Calculated properties

## CSi3 [P-4m2]
PBE results
D(E) averaged from about 0.2 eV below to about 0.2 eV above E_F: 0.089 states/eV per atom

## bcc Mo
PBEsol+SOC results
D(E) averaged from about 0.2 eV below to about 0.2 eV above E_F: 0.615 states/eV per atom
average v_F: 8.002 10⁵ m/s
Voigt–Reuss–Hill shear modulus: 128.8 GPa
VRH-averaged elastic modulus E: 334.9 GPa
elastic stiffness c11: 496.4 GPa
elastic stiffness c12: 170.8 GPa
lab value: shear modulus = 125.1 GPa (ultrasonic interferometry), Young's modulus = 330 GPa (bcc), C11 = 469 GPa (bcc (A2)), C12 = 173 GPa (bcc)

## KLiNbCl6 [F-43m]
PBEsol results
ΔH_f: -1.48 eV per atom

## CsCl-type LaZn [Pm-3m], under biaxial strain of -2% in the (111) plane
LDA results
cell volume per atom: 24.1 Å³ per atom
lab value: unstrained LaZn (Pm-3m): volume = 26.37 Å³/atom (diffraction)

## ZrSn3S8, sheet, uniaxial strain of -0.75% in the sheet plane, transverse to the shortest primitive vector
MACE-MPA-0 (machine-learned potential) results
E(ε) − E(0): 0.461 meV per atom
uniaxial membrane stress (negative in compression): -0.496 N/m

## wurtzite CuCl, under biaxial strain of -1% in the (0001) plane
PBEsol results
calculated E_g (direct): 0.453 eV
lab value: unstrained CuCl (F-43m): band gap = 3.4 eV (0 K)

## Sb2SeTe2, sheet, +2.4% biaxial strain in its plane
LDA results
E(ε) − E(0): 9.179 meV per atom
average in-plane stress (tensile positive): 1.961 N/m

## Mg2CdWSe6 [Imm2]
LDA results
ΔH_f: -0.37 eV per atom

## zincblende GaP [F-43m], applied [110]–[001] shear of +4.5%
HSE06@PBE results
calculated bandgap energy: 1.93 eV
lab value: unstrained GaP (sphalerite, F-43m): band gap = 2.24 eV (298 K)

## Cs2TiBr3I3 [R3m]
SevenNet-l3i5 (machine-learned potential) results
elastic stiffness c44: 3.05 GPa
Voigt-Reuss-Hill Poisson ratio ν_VRH: 0.322
aggregate compressional wave velocity V_P: 1.669 km s⁻¹
transverse elastic wave velocity in the polycrystal: 0.855 km s⁻¹
Θ_D (elastic): 81.98 K

## ordered Cd0.25Zn0.75S0.75Se0.25 [P3m1], under biaxial strain of +1.5% in the (0001) plane
PBE0@PBE results
calculated bandgap energy: 3.20 eV

## δ-H3AlO3, under biaxial strain of +2% in the (001) plane
PBE results
a-axis lattice constant: 5.219 angstrom
lattice parameter b: 5.259 angstrom
c lattice constant: 7.264 angstrom
density ρ: 2.599 g/cc
⟨d_NN⟩: 1.125 angstrom
minimum first-shell distance around H: 0.985 angstrom
lab value: H3AlO3 (P212121): a = 5.063 Å (neutron diffraction, on the paper's own axes); unstrained H3AlO3 (phase not stated): density = 2.42 g/cm³ (298 K, monoclinic)

## ordered Sn1.5Ge0.5C [C222_1]
MACE-MPA-0 (machine-learned potential) results
Voigt–Reuss–Hill shear modulus: 35.45 GPa
VRH-averaged elastic modulus E: 94.07 GPa
Voigt-Reuss-Hill Poisson ratio ν_VRH: 0.327
calculated Vickers hardness (empirical relation): 5.353 GPa
aggregate compressional wave velocity V_P: 4.699 km s⁻¹
transverse elastic wave velocity in the polycrystal: 2.383 km s⁻¹

## InScSe3 [P6_3/mmc]
B3LYP results
calculated bandgap energy: 1.35 eV

## PbGe2Si7 [R3m]
GFN1-xTB (tight binding) results
D(E) averaged from about 0.2 eV below to about 0.2 eV above E_F: 0.183 states/eV per atom
Voigt–Reuss–Hill shear modulus: 28.42 GPa
VRH-averaged elastic modulus E: 74.67 GPa
elastic stiffness c11: 105.2 GPa
elastic stiffness c12: 46.86 GPa
elastic stiffness c13: 43.49 GPa

## antiperovskite Sm3InN, uniaxial [001] strain of -0.75%
PBE results
density ρ: 7.700 g/cc
⟨d_NN⟩: 2.703 angstrom
minimum first-shell distance around In: 3.531 angstrom
first-shell In bond distance (max.): 3.547 angstrom
average transverse strain: 0.160 %

## ScMo2Cr [P2/m], under biaxial strain of +2% in the (100) plane
MACE-MPA-0 (machine-learned potential) results
E(ε) − E(0): 8.045 meV per atom
average in-plane normal stress (+ tensile, − compressive): 3.927 GPa

## ordered Na0.5Li0.5Ta0.5Nb0.5O3 [R3], uniaxial [1-100] strain of -0.5%
PBE0@PBE results
calculated bandgap energy: 5.80 eV

## GeBiTe2 [R-3m]
PBEsol results
D(E) averaged from about 0.4 eV below to about 0.4 eV above E_F: 0.451 states/eV per atom

## BaAg2O2 [I4_1/amd], under biaxial strain of -0.5% in the (110) plane
PW91 results
remark: doubtful: the differences between the cells may be largely numerical noise or rounding
hole effective mass (harmonic mean over directions): 0.679 m₀

## Ti4Pt3NiGe4 [R3m], +3% biaxial strain parallel to (0001), zero out-of-plane strain
mBJ results
remark: doubtful
m_e*: 2.76 m₀

## ordered Hf0.5Ti0.5S2 [I-4m2], at 5 gigapascals
PBEsol results
a-axis lattice constant: 4.851 angstrom
c lattice constant: 9.721 angstrom
density ρ: 5.149 g/cc
⟨d_NN⟩: 2.398 angstrom
avg. NN distance at the S site (3 neighbors): 2.424 angstrom

## ordered Sc0.25Al0.75N [Pm-3m], at 4 gigapascals
PBE results
calculated bandgap energy: 2.08 eV

## Ta4OsFe2Ir [R-3m], uniaxial [0001] strain of -1.2%
PBE results
cell volume per atom: 15.5 Å³ per atom

## ScBiAl2O6 [R3], uniaxial [1-100] strain of +1.6%
PET-MAD-S 1.6+D3(BJ) (machine-learned potential) results
cell volume per atom: 10.3 Å³ per atom

## Ni3TeO6 [R3]
PBEsol results
remark: not the ground state; doubtful
avg. NN distance at the Te site (6 neighbors): 1.981 angstrom

## tetragonal SrSnO3
PBE0 results
calculated bandgap energy: 4.22 eV
lab value: SrSnO3 (Pnma): optical gap = 4.1 eV (roughly, an indirect gap, at an unstated temperature)

## Ti3Co3Ge2Si [P-6]
PET-OMat-S (machine-learned potential) results
cell volume per atom: 13.5 Å³ per atom

## NbZrSi2O8 [I-4]
MACE-MPA-0 (machine-learned potential) results
ΔH_f: -2.93 eV per atom

## Hf2Ti2C3N [R-3m], under biaxial strain of +2% in the (0001) plane
PBEsol results
lattice strain Δd/d_0 of the (0001) planes: -1.017 %

## Fe2PtNi5 [Pmmm], under biaxial strain of -3% in the (001) plane
PBEsol results
D(E) averaged from about 0.2 eV below to about 0.2 eV above E_F: 0.800 states/eV per atom
spin polarization P close to the Fermi level: -56.64 %
largest atomic spin magnetic moment: 2.896 μ_B

## cotunnite-type BaH2
r2SCAN results
cell volume per atom: 18.4 Å³ per atom
lab value: volume = 18.54 Å³/atom (diffraction)